Computed values

* rhombohedral Fe₃Se₄ (#148), substitutional copper on the iron site, 1 out of 12: GGA-PBEsol DOS near EF (about ±0.4 eV) 0.711 states/eV per atom, DOS spin polarization near EF -7.93 %, total magnetic moment per cell 17.15 Bohr magnetons, highest spin magnetic moment among all atomic sites 1.807 Bohr magnetons
* rhombohedral Ni₂CuAl₄(101̄1) surface (#166), 10.4 Å thick layer: GGA-PBEsol DOS near EF (about ±0.2 eV) 0.467 states/eV per atom
* BaNiGe (Cmce), (001) surface, 11.6 Å film: HSE06 hybrid DFT (remark: doubtful: this k-mesh is coarse for a metal) E_vac − EF 3.83 eV
* rhombohedral KYIn₂I₆ (#146), neutral antisite yttrium on the indium sublattice (site 1 of 2), 30-site supercell: DSH calculated electronic gap between occupied and empty levels 1.938 eV, total magnetic moment per cell 2 Bohr magnetons, highest spin magnetic moment among all atomic sites 0.479 Bohr magnetons
* orthorhombic K₂PdS₂ (#71): HISS calculated band-gap energy 2.76 eV
* Ca4MgGa3 (P4/mmm), neutral Ga vacancy (site 2 of 3), 32-atom cell: TM DOS near EF (about ±0.4 eV) 0.519 states/eV per atom
* hexagonal Zr₂Ru₁₂Si₇ (#174), neutral ruthenium vacancy (5-fold site), 42-site supercell: r2SCAN meta-GGA average outward relaxation of the first-neighbor shell around the defect -0.019 angstrom, maximum atomic displacement in the host lattice 0.188 angstrom
* monoclinic CoCu₂Al₄(010) surface (#8), 5.5 Å thick layer: MACE-MPA-0 (machine-learned potential) specific surface energy 1.49 J m⁻²
* cubic HfRhPdSn(110) surface (#216), 9.2 Å thick layer: HSE06 hybrid DFT calculated band-gap energy 0.00 eV
* full-Heusler TiCo₂Ge: DFT-LDA magnetic moment per atom 0.39 μ_B/atom; vs lab value: saturation moment per atom 0.485 μB (L2_1 Heusler, 5 K, SQUID magnetometry)
* monoclinic Pb₄Cd₃SnSe₈ (#6), neutral selenium vacancy (site 8 of 8), 32-site supercell: GGA-PBEsol calculated electronic gap between occupied and empty levels 0.106 eV
* NbCr2Se6 (C2/m): HISS highest spin magnetic moment among all atomic sites 3.123 Bohr magnetons
* tetragonal Cd₃Zn₂Te₅ (#119), neutral antisite zinc on the tellurium sublattice (site 3 of 3), 30-atom host supercell, chemical potentials taken from the elemental phases: optB88-vdW (remark: doubtful: it includes the strain energy of another functional's geometry) ΔEf 2.55 eV
* Hf4C2SiGe (P-6m2), neutral Si vacancy, 32-atom cell, from the pure elements: PET-MAD-S 1.6 (machine-learned potential) ΔEf 1.59 eV
* CaMgAgGa (F-43m), Cd substituting for Ag, 1 in 8: r2SCAN+SOC DOS near EF (about ±0.4 eV) 0.383 states/eV per atom
* trigonal Ga₄Al₂P₅As (#156), neutral gallium vacancy (site 2 of 4), 36-site supercell: GGA-PBEsol (remark: doubtful) total magnetic moment per cell 0.125 Bohr magnetons, highest spin magnetic moment among all atomic sites 0.030 Bohr magnetons